Simulation summary

Compound & Space group & System & Theory & Result & expt. \\
\hline
Mo2S3Se & P2_1/m, monoclinic & -2.4% isotropic strain within the (001) plane & HSE06@PBE & calculated smallest direct gap 1.706 eV & - \\
ScBiSe2Te & - & 2D slab & WC & calculated smallest direct gap 1.651 eV & - \\
Al2AsPO8 & P222 & -0.8% biaxial strain in the (100) plane & optB88-vdW & calculated smallest direct gap 3.651 eV & - \\
MnHfO3 & R-3 & - & HSE06 & calculated smallest direct gap 5.030 eV; largest spin moment on one atom 4.585 μB & - \\
CaH4HgO4 & - & sheet & r²SCAN & calculated smallest direct gap 2.336 eV & - \\
WMoS3Se & P3m1, trigonal & - & GLLB-SC & calculated smallest direct gap 1.357 eV & - \\
NaLiCo2O4 & Pmm2 & -2.4% uniaxial strain along [001] & r²SCAN & calculated smallest direct gap 0.284 eV & - \\
CuAlCl4 & P-42c & -0.5% uniaxial strain along [001] & rSCAN & calculated smallest direct gap 3.233 eV & unstrained CuAlCl4 (P-42c): optical gap = 4.3 eV (powder, diffuse reflectance edge) \\
Pb2TiSnO6 & Pmm2, orthorhombic & strained +3.38% in shear between [100] and [001] & PBEsol & calculated smallest direct gap 2.193 eV & - \\
In2GaAlO6 & P-6m2, hexagonal & +0.5% isotropic strain within the (0001) plane & rSCAN & calculated smallest direct gap 2.417 eV & - \\
cubic arsenic trioxide & - & - & LDA & calculated smallest direct gap 4.063 eV & band gap = 4.0 eV (senarmontite type) \\
Ge2Bi2Te5 & Cm, monoclinic & +3% isotropic strain within the (010) plane & HSE06 & calculated smallest direct gap 0.677 eV & - \\
Hf3ZrS8 & P-4m2, tetragonal & - & HSE06@PBE & calculated smallest direct gap 1.661 eV & - \\
1T-hafnium disulfide & P-3m1, trigonal & +1% strain applied along the [1-100] axis & HSE06@PBE & calculated smallest direct gap 2.848 eV & - \\
GeZr2O6 & C2, monoclinic & - & PW91 & calculated smallest direct gap 4.628 eV & - \\
TiSe2O6 & P2_1/c, monoclinic & - & PBE0 & calculated smallest direct gap 4.700 eV & - \\